Computed values

We ran r2SCAN on Zr₅Zn₃₉ intermetallic (space group C2/m) and found that its calculated band gap E_g is 0.00 eV.

When the barium lanthanum silver sulfide Ba₂LaAg₅S₆ (space group C2/m) is calculated with HSE06, the calculated band gap E_g is 2.21 eV.

When SrMg₂P₂O₈ (space group P3̄) (NSP calculation) is calculated with PBE0, the calculated band gap E_g is 7.44 eV.

When the thallium sulfide Tl₂S₃ (space group R3̄m) is calculated with HSE06, the calculated band gap E_g is 0.23 eV.

When Ho₂IrGa₃ intermetallic (space group Cm) is calculated with r2SCAN (remark: 4f levels left out), the calculated band gap E_g is 0.00 eV.

When Zn₈Cd₈OSe₇S₈ (space group P1) is calculated with r2SCAN, the calculated band gap E_g is 1.12 eV.

When ScAsS (space group Pnma) is calculated with r2SCAN, the calculated band gap E_g is 0.19 eV.

We ran r²SCAN0 on Ba27O26Se (space group Fm-3m) (no spin) and found that its calculated band gap E_g is 4.18 eV.

We ran r²SCANh on the tin vanadium oxide Sn₇VO₁₆ (space group Immm) and found that its calculated band gap E_g is 2.42 eV.

When HfTi2Tc (space group Immm) is calculated with r2SCAN, the calculated band gap E_g is 0.00 eV.

When Co₁₀Ge₃O₁₆ (space group R3̄m) is calculated with r2SCAN, the calculated band gap E_g is 1.05 eV.

We ran HSE06 on delafossite CuScO2 (space group R-3m) and found that its calculated band gap E_g is 3.63 eV. Measurements on it find an optical gap of 3.88 eV (3-layer polytype, powder, UV-vis absorption spectra).

We ran r2SCAN on Zr₉O₂N₄ (space group C2/m) and found that its calculated band gap E_g is 0.00 eV.

We ran PBEsol on the zirconium nickel germanide ZrNi₃Ge₂ (space group C2/m) and found that its calculated band gap E_g is 0.00 eV.

We ran HSE06 on Ag2HgGeTe2S2 (space group C2) and found that its calculated band gap E_g is 1.11 eV.

When Na₃GeO₃NH₂ (space group P1̄) is calculated with HSE06, the calculated band gap E_g is 4.93 eV.

When the zinc titanium nitride ZnTi₆N₄ (space group P3̄m1) is calculated with r2SCAN, the calculated band gap E_g is 0.00 eV.

We ran r²SCANh on Fe₂TeO₆ (space group P4₂/mnm) and found that its calculated band gap E_g is 2.83 eV.

We ran r2SCAN on Pd₄₀Mg₈Sb₇P (space group I4/mmm) and found that its calculated band gap E_g is 0.00 eV.

We ran r²SCAN+rVV10 on HoBa₂SbO₆ (space group Fm3̄m) (remark: 4f levels left out) and found that its calculated band gap E_g is 4.72 eV.

We ran r2SCAN on the sodium osmium oxide Na₂OsO₅ (space group C2/c) (NSP calculation) and found that its calculated band gap E_g is 0.78 eV.

When the scandium tantalum oxide ScTaO₄ (space group I4₁md) is calculated with G0W0 with spin-orbit coupling, the calculated band gap E_g is 5.16 eV.

When Si₂Te (space group Pmmn) is calculated with HSE06, the calculated band gap E_g is 0.00 eV.

When SeF6 (space group R-3) is calculated with HSE06, the calculated band gap E_g is 6.48 eV.

We ran HSE06 on Pb₅P₃O₁₂F (space group P6₃/m) and found that its calculated band gap E_g is 5.05 eV.

When the magnesium zinc titanium oxide Mg₁₈Zn₈TiO₂₇ (space group R3̄m) is calculated with r²SCANh, the calculated band gap E_g is 0.61 eV.

We ran r²SCAN+rVV10 on KGe3As3 (space group Pbam) and found that its calculated band gap E_g is 1.29 eV.

We ran r2SCAN on CdIn2GeN4 (space group I-42m) and found that its calculated band gap E_g is 0.43 eV.

We ran PBEsol on Ti₃C₂Sb (space group P6₃/mmc) and found that its calculated band gap E_g is 0.00 eV.

When the uranium nickel carbide U₂NiC₂ (space group I4/mmm) is calculated with r2SCAN, the calculated band gap E_g is 0.00 eV.

When MgRh₃In₃ intermetallic (space group R3̄m) is calculated with r²SCAN+rVV10, the calculated band gap E_g is 0.00 eV.

We ran an optimally tuned hybrid with spin-orbit coupling on Mg2Cd2Te3Se (space group P-4m2) and found that its calculated band gap E_g is 2.49 eV.